First-principles data

| Crystal | Symmetry | System | Functional | Remark | Result | lab value |
|---|---|---|---|---|---|---|
| monoclinic LaNdGa2O6 | P21/m | - | r2SCAN | - | bulk modulus B 182 GPa | - |
| cubic AgAl5S8 | F-43m | H in an interstitial position (H_i) | the study of a defect in HSE06 (with r2SCAN's lattice and size correction) | - | donor ionisation energy EC − ED calculated with HSE06 0.99 eV; EA − E_VBM of the defect (HSE06) 1.38 eV; HSE06 depth of the defect's deepest level from the nearer band edge 0.99 eV; formation energy of interstitial H⁺ at the valence band maximum (HSE06, relative to H2 gas) 0.74 eV | - |
| monoclinic Na2Li8O5 | C2/m | - | evGW0 from r2SCAN | - | evGW0 direct band gap 7.06 eV | - |
| hexagonal NaTi2TaN4 | P63/mmc | - | r2SCAN | - | magnetic moment per atom 0.0 μB/atom | - |
| hexagonal Ca2HfO4 | P-62m | - | r2SCAN | - | magnetic moment per atom 0.0 μB/atom | - |
| Mn3ScN4 | I4/mmm | - | r2SCAN | the magnetic order is undecided | max. atomic moment 3.46 Bohr magnetons; spontaneous magnetization 0.64 T; absolute value of the spin polarization at EF 35 %; magnetic energy difference ΔE = E_other − EFM (lowest-energy other order) -52 meV per magnetic atom | - |
| rhombohedral TiTa4N5 | R-3m | - | r2SCAN | - | average volume per atom 10 Å³/atom | - |
| monoclinic CsPd2As2 | C2/m | - | r2SCAN | - | average volume per atom 27 Å³/atom | - |
| orthorhombic La2BiO2 | Cmme | - | r2SCAN | - | average volume per atom 24 Å³/atom | - |
| monazite-type BiPO4 | P21/c | - | r2SCAN | - | shear modulus G 49 GPa; elastic modulus 128 GPa | - |
| rhombohedral Tl3AsO3 | R3m | - | HSE06 | - | HSE06 hole complexity factor 12.4; HSE06 hole effective mass along the lightest direction 0.33 m₀; maximum effective mass of holes over all directions with the HSE06 hybrid functional 5.21 m₀; minimum vertical separation between the two highest valence bands near the VBM (HSE06) 0.98 eV; assured Nv*K* for holes (HSE06) 10.9; assured valence-band density of states effective mass at the HSE06 level 4.10 m₀ | - |
| tetragonal K2ZnSnTe4 | I-42m | - | r2SCAN+rVV10 | - | formation energy -0.8 eV per atom | - |
| MgSO4 | Cmcm | - | r2SCAN0 | - | average volume per atom 11 Å³/atom | volume 10.96 Å³/atom (4 K, diffraction) |
| Bi2Mo3O12 | P-4 | - | HSE06 | - | computed smallest direct gap 3.97 eV | Bi2Mo3O12 (P21/c): band gap 2.88 eV |
| triclinic KNa3Pt4As4S8 | P1 | - | r2SCAN+rVV10 | - | formation energy -0.8 eV per atom | - |
| Ca2Zr3O8 | C2/m | - | HSE06 | - | computed energy gap 5.4 eV | - |